Task: estimate the r2SCAN+rVV10 result for InGaNAs (space group P3m1).
Answer: density of states within about 0.2 eV of the Fermi level 0.089 states/eV per atom

Task: estimate the MACE-MPA-0 (machine-learned potential) result for NiCd (space group P-6m2).
Answer: volume 15.6 Å³/atom
As measured, NiCd (Fd-3m) has a volume of 15.39 Å³/atom (diffraction).

Task: estimate the optB88-vdW result for 1T-HfTe2.
Answer: volume 31.3 Å³/atom

Task: estimate the WC result for wurtzite AlSb (started as Cmc21).
Answer: volume 29.1 Å³/atom
In experiments on AlSb (F-43m), the volume is 28.86 Å³/atom (diffraction).